Pb5(PO4)3Cl [P63/m] by PBE0 -> volume 15 Å³ per atom; vs measured: volume = 15.09 Å³/atom (diffraction)
Cu<sub>3</sub>Mg(OH)<sub>6</sub>Cl<sub>2</sub> [P-3m1] by optB88-vdW -> volume 11 Å³ per atom; vs measured: volume = 10.88 Å³/atom (293 K, diffraction)
Cs3Nb2AsSe11 [Cc] by r²SCAN+D3 -> volume 31 Å³ per atom; vs measured: volume = 31.08 Å³/atom (diffraction)
Rh2TiSn [I4/mmm] by LAK -> volume 16 Å³ per atom
D019 YAl<sub>3</sub> [P6<sub>3</sub>/mmc] by PBE -> volume 20 Å³ per atom
Ru2MnGe [Fm-3m] by BLYP -> volume 14 Å³ per atom
CaMg2Bi2 [P-3m1] by HSEsol -> volume 29 Å³ per atom; vs measured: volume = 29.76 Å³/atom (diffraction)
B1 AgCl by vdW-DF-cx -> volume 21 Å³ per atom; vs measured: volume = 21.33 Å³/atom (diffraction)
C-type Y<sub>2</sub>O<sub>3</sub> by PBE+D3 -> volume 15 Å³ per atom; vs measured: volume = 15.07 Å³/atom (298 K, diffraction)
CrS [C2/c] by HSE06+D3 (remark: D3 may have made this false) -> volume 16 Å³ per atom; vs measured: CrS (P63/mmc): volume = 14.81 Å³/atom (diffraction)
clinopyroxene LiCrGe<sub>2</sub>O<sub>6</sub> [P2<sub>1</sub>/c] by r²SCAN+rVV10 -> volume 11 Å³ per atom; vs measured: volume = 10.79 Å³/atom (295 K, diffraction)
alpha-SnO by SCAN -> volume 18 Å³ per atom; vs measured: volume = 18.13 Å³/atom (296 K, diffraction)